Calculated properties

When A15 Nb3Si (Pm-3n) (+2.4% biaxial strain in the (111) plane) is calculated with PET-OMat-S (machine-learned potential), the atomic volume is 17.3 Å^3/atom. As measured, unstrained Nb3Si (Pm-3m) has a volume of 18.79 Å³/atom (diffraction).
When C6H6N4O2 (P-1) (at 6 GPa) is calculated with DD-r2SCANH, the computed bandgap is 5.07 eV.
When C7H7IN2Te (P-1, no. 2) (P = 2 GPa) is calculated with rVV10, the atomic volume is 12.0 Å^3/atom.
We ran HSE06@PBE on Ga5P3As2 (C2, no. 5) and found that its computed bandgap is 2.09 eV. As measured, GaAs0.4P0.6 (alloy, F-43m) has a band gap of 2.1 eV (300 K).
We ran PET-OMat-S (machine-learned potential) on Ti2MnNi2CoAl2 (P-4m2, no. 115) and found that its G_Hill is 79.95 GPa, its Hill-averaged Young's modulus is 207.7 GPa, its stiffness matrix element C11 is 290.6 GPa, its stiffness matrix element C12 is 88.60 GPa, its stiffness matrix element C13 is 135.5 GPa and its stiffness matrix element C33 is 246.4 GPa.
We ran hybrid DFT (HSE06) on In2Ge3S3Te3 (R3m, no. 160) and found that its DOS within ~0.4 eV of E_F is 0.168 states/eV per atom.
We ran hybrid DFT (HSE06) on Cs2Cu2HfSe4 (P2, no. 3) (C222-ordered, unlike-pair fraction 100%) and found that its atomic volume is 29.3 Å^3/atom.
When NaBiAg2Cl6 (R3, no. 146) (P = 6 GPa) is calculated with DFT (PBEsol), the atomic volume is 21.2 Å^3/atom.
When manganese monogermanide (P6/mmm, no. 191) is calculated with HSEsol, the computed bandgap is 0.00 eV. In experiments on MnGe (P213), the band gap is 0 eV (a metal, no gap).
When CsRbCa2Bi2 (P4mm, no. 99) is calculated with GW (G₀W₀@HSE06), the computed bandgap is 2.11 eV.
We ran DFT (r2SCAN) on zinc telluride (P6422, no. 181) (P = 8 GPa) and found that its atomic volume is 23.1 Å^3/atom. Experiment gives ZnTe (F-43m) at ambient pressure a volume of 28.08 Å³/atom (diffraction).
When magnesium metaphosphate (P-31m, no. 162) (lattice fixed to that of MgAs2O6) is calculated with DFT (r2SCAN), the G_Hill is 81.10 GPa, the Hill-averaged Young's modulus is 188.8 GPa, the stiffness matrix element C11 is 307.5 GPa, the stiffness matrix element C12 is 72.17 GPa and the stiffness matrix element C13 is -0.48 GPa.
When a sheet of PdNb2Te6 is calculated with rev-vdW-DF2, the computed bandgap is 0.00 eV.
We ran hybrid DFT (HSE06) on Al4GaAs5 (I-4, no. 82) and found that its computed direct gap E_g,dir is 2.572 eV.
When arsenic dioxide (Im-3m, no. 229) is calculated with r2SCAN+D3(BJ), the R(589 nm) is 54.66 %, the real refractive index (589 nm) is 1.362, the extinction coefficient k at 589 nm is 2.537, the real refractive index (193 nm) is 2.190 and the extinction coefficient k at 193 nm is 0.714.
When In2AlBAs4 (Amm2, no. 38) (lattice fixed to that of In2AlBP4) is calculated with DFT (r2SCAN), the 50th-percentile optical transition energy is 4.411 eV.
We ran DFT (PBEsol) on BaSrCd2 (R3m, no. 160) and found that its bulk modulus B is 15 GPa.
When ZnS2C2Se6F6 (R-3) (at 4 GPa) is calculated with HSE06+D3(BJ) (remark: doubtful), the computed direct gap E_g,dir is 0.867 eV.
We ran TM on Mo3Al (Fm-3m, no. 225) and found that its DOS within ~0.2 eV of E_F is 0.835 states/eV per atom and its mean magnitude of the group velocity on the Fermi surface is 4.444 10⁵ m/s.
We ran PET-OMat-S (machine-learned potential) on Hf4Fe4Cu2Rh2AlIn3 (Fmm2, no. 42) (remark: not the ground state) and found that its atomic volume is 15.6 Å^3/atom.
When UAsTe (I4/mmm, no. 139) is calculated with hybrid DFT (HSE06), the DOS within ~0.2 eV of E_F is 0.303 states/eV per atom, the spin polarisation of the electronic states near the Fermi level is 29.52 % and the maximum local spin moment is 2.083 μB. When it is measured, the ordered moment is 1.6 μB (UGeTe type, for U).
When USnS (P4/nmm, no. 129) is calculated with hybrid DFT (HSE06) (remark: doubtful: the cells may be in different spin or electronic states, so their differences needn't come from the stated change; without LO-TO splitting), the top zone-centre optical mode is 241 1/cm.
When Rb2LaInTe4 (P2/m) is calculated with DFT (r2SCAN), the computed direct gap E_g,dir is 0.419 eV.
We ran DFT (LDA) on AsSb5 (Cm, no. 8) ((001) biaxial strain, ε = -2.4%) and found that its computed bandgap is 0.00 eV.